First-principles data

manganese(III) oxychloride (P2<sub>1</sub>/m) / r²SCAN+rVV10 / mean atomic volume: 16 Å^3/atom
Cs<sub>4</sub>AuCl<sub>3</sub> (P4/mmm) / r²SCAN+rVV10 / mean atomic volume: 35 Å^3/atom
Ag<sub>4</sub>Ga<sub>3</sub>Rh(SO<sub>4</sub>)<sub>8</sub> (C2/m) / r²SCANh / mean atomic volume: 12 Å^3/atom
Ca2MnPt2 (Immm) / DFT (r2SCAN) / mean atomic volume: 21 Å^3/atom
CaMgF4 (C2/c) / DFT (r2SCAN) / mean atomic volume: 12 Å^3/atom
TlCrTe<sub>2</sub> (P-3m1) / DFT (r2SCAN) / mean atomic volume: 29 Å^3/atom
TiMo2C2 (C2/c) / r²SCAN+rVV10 / mean atomic volume: 12 Å^3/atom
delafossite CuScO2 (R-3m) / DFT (r2SCAN) / mean atomic volume: 13 Å^3/atom; vs observed: volume 12.75 Å³/atom (diffraction)
AgTa<sub>2</sub>Te<sub>4</sub> (Pm) / r²SCAN+rVV10 / mean atomic volume: 26 Å^3/atom
LaMg<sub>5</sub>Zn<sub>2</sub> (Immm) / DFT (r2SCAN) / mean atomic volume: 23 Å^3/atom
Tc<sub>5</sub>Co (Cmmm) / DFT (r2SCAN) / mean atomic volume: 14 Å^3/atom
nickel metavanadate (P-1) / DFT (r2SCAN) / mean atomic volume: 11 Å^3/atom; vs observed: volume 10.88 Å³/atom (diffraction)
nickel selenide (P4<sub>2</sub>/m) / r²SCAN+rVV10 / mean atomic volume: 17 Å^3/atom; vs observed: NiSe (P63/mmc): volume 15.51 Å³/atom (diffraction)
defect chalcopyrite cadmium gallium telluride (I-4) / HSE06+D3 / mean atomic volume: 31 Å^3/atom; vs observed: volume 31.32 Å³/atom (diffraction)
Ni<sub>36</sub>Ga<sub>4</sub>B<sub>32</sub>S (Pm), spin-restricted / DFT (r2SCAN) / mean atomic volume: 9 Å^3/atom
AgTaWO<sub>6</sub> (R3) / DFT (r2SCAN) / mean atomic volume: 13 Å^3/atom
Ga<sub>2</sub>AlAsTe<sub>3</sub> (Cc) / hybrid DFT (HSE06) / mean atomic volume: 29 Å^3/atom
Nd<sub>2</sub>PtGe<sub>3</sub> (Pmm2) / DFT (r2SCAN) / mean atomic volume: 22 Å^3/atom
CaRh<sub>2</sub>Sn<sub>4</sub> (Pnma) / DFT (r2SCAN) / mean atomic volume: 21 Å^3/atom
ScTe5 (Cmcm) / r²SCAN+rVV10 / mean atomic volume: 34 Å^3/atom
Ca4Al2N (Cmmm) / DFT (r2SCAN) / mean atomic volume: 24 Å^3/atom
LiHf<sub>3</sub>Se<sub>6</sub> (P-3m1) / rev-vdW-DF2 / mean atomic volume: 23 Å^3/atom
Mg2NbN3 (C2/m) / DFT-PBEsol / mean atomic volume: 10 Å^3/atom
barium magnesium fluoride (Cmcm) / DFT (r2SCAN) / mean atomic volume: 14 Å^3/atom; vs observed: BaMgF4 (Cmc21): volume 14.50 Å³/atom (200 K, diffraction)